First-principles data

Ag$_{2}$Sb$_{2}$Se$_{3}$Te [I4/mmm, #139] was studied in SevenNet-l3i5 (machine-learned potential), where its enthalpy of formation equals -0.10 eV/atom.

A boron atom occupying a carbon lattice site in CHfN$_{3}$Zr$_{3}$ [P3m1, #156] (1 in every 4 substituted) was studied in r²SCAN, where its cell length a equals 3.206 Å, its c-axis length equals 11.04 Å, its average nearest-neighbor distance at the 6-coordinate dopant site equals 2.326 Å and its relative change in volume per atom equals 0.754 %.

Within GGA-PBE, an antimony atom occupying a bismuth lattice site (next to 2 Li and 9 Na) in ordered Na$_{1.5}$Li$_{1.5}$Bi [P-6m2, #187] (1 in every 6 substituted) is found to have a substitution energy E$_{sub}$ of -0.30 eV.

When BaTe (Fm-3m) is measured, the volume is 42.62 Å³/atom (diffraction). NaCl-type BaTe was studied in MACE-MPA-0+D3(BJ) (machine-learned potential), where its cell volume per atom equals 42.7 Å³ per atom.